DFT results

Within AM05, Ca3Ag3As2P (P3) is found to have a calculated band gap of 0.0 eV.
Within PBE, ZnSnO3 (zinc metastannate) (C2/m, monoclinic) (+2% uniaxial strain along [010]) is found to have a calculated band gap of 0.7 eV. Experiment gives ZnSnO3 (phase not stated) a band gap of 3.5 eV (1e+20 carriers per cm³).
La2ScLuO6 (Pm, monoclinic) (+1% uniaxial strain along [001], other dimensions held) was studied in PBE, where its calculated band gap equals 3.7 eV.
Within GW (G₀W₀@PBE), WMoSe2Te2 (P3m1, trigonal) is found to have a calculated band gap of 0.9 eV.
YGaAl2N4 (P-42m) (+0.5% uniaxial strain along [001]) was studied in LDA, where its calculated band gap equals 1.9 eV.
Within LDA (VWN), Ga2NP (P-4m2, tetragonal) is found to have a calculated band gap of 0.0 eV.
HfSi3C4 (P3m1) (at 15 GPa) was studied in HSE06@PBE, where its calculated band gap equals 1.8 eV.
Within PBE, α′-NaV2O5 (started as Pmn21) is found to have a calculated band gap of 0.4 eV. Experimentally, NaV2O5 (Pmmn) has an optical gap of 0.9 eV (single crystal, 300 K, ellipsometry).
CdZn9 (Amm2, orthorhombic) (-1.5% biaxial strain in the (001) plane) was studied in PBEsol, where its calculated band gap equals 0.0 eV.
Within LDA, Ni2AgSn (Fm-3m) (+1.5% uniaxial strain along [111]) is found to have a calculated band gap of 0.0 eV.
Within HSEsol, Zn2GaSc3O8 (R-3m, rhombohedral) is found to have a calculated band gap of 4.6 eV.
rh-indium oxide (-2.4% biaxial strain in the (0001) plane) was studied in HSE06@PBE, where its calculated band gap equals 2.8 eV. When unstrained In2O3 (corundum type, R-3c) is measured, the band gap is 3.0 eV (approximate).